Computed values

1. CsCl (Pm-3m, #221), -4.5% biaxial strain in the (110) plane, other dimensions held: PET-OMAD-S (machine-learned potential) (remark: without LO-TO splitting) top zone-centre optical mode 136 cm⁻¹; vs observed: CsCl (Pm-3m): highest zone-centre phonon = 101 cm⁻¹ (film, far-infrared transmission)
2. LiHgP (F-43m, #216): DFT (LDA) volume 18 A^3/atom
3. RuCoNiSi6 (Imm2, #44), +0.5% biaxial strain in the (001) plane: DFT-PBE maximum first-shell Si–neighbour separation r_max 2.956 Å, out-of-plane strain normal to (001) -0.526 %
4. ordered Si0.5Sn0.5 (I-4m2, #119), at 3 GPa: DFT-PBEsol volumetric strain -3.639 %